Computed values

intermetallic Hf5Hg3 (I4/mcm, No. 140) by DFT-r2SCAN => volume 21.2 Å³ per atom
PdSnAs (palladium tin arsenide) (P2_1/c, No. 14) by r2SCAN+rVV10 => volume 20.2 Å³ per atom
NaCu5Br12 (sodium copper bromide) (P-1, No. 2) by r2SCAN+rVV10 => volume 25.7 Å³ per atom
ordered In0.875Al0.125Bi (F-43m, No. 216) by r2SCAN+rVV10 => volume 37.0 Å³ per atom
half-Heusler TiPtSn by optB86b-vdW => volume 19.8 Å³ per atom [measured: volume = 19.48 Å³/atom (diffraction)]
orthorhombic Ta3N5 by r2SCAN+rVV10 => volume 12.7 Å³ per atom [measured: volume = 12.82 Å³/atom (diffraction)]
intermetallic K3Au3Ga (C2/m, No. 12) by DFT-r2SCAN => volume 28.8 Å³ per atom
SrGe7P10 (P1, No. 1) by DFT-r2SCAN => volume 21.9 Å³ per atom
YWB4 (Pbam), no spin by r2SCAN+rVV10 => volume 10.6 Å³ per atom
CaAl2S4 (calcium aluminum sulfide) (Fddd, No. 70) by DFT-r2SCAN => volume 21.9 Å³ per atom
MoAl31Sb8As24 (Cm, No. 8) by r2SCAN+rVV10 => volume 24.3 Å³ per atom
intermetallic Fe7Al (P4/mmm, No. 123) by DFT-r2SCAN => volume 11.9 Å³ per atom
Ca2GaTaO6 (calcium gallium tantalum oxide) (P2_1/m, No. 11) by DFT-r2SCAN => volume 11.6 Å³ per atom
V2O3(SeO4)2 (C2/c, No. 15) by DFT-HSE06 => volume 13.7 Å³ per atom
Pd5Al (Pnma) by DFT-r2SCAN => volume 14.6 Å³ per atom
Cr3Al2B4 (chromium aluminum boride) (Immm, No. 71) by DFT-r2SCAN => volume 9.3 Å³ per atom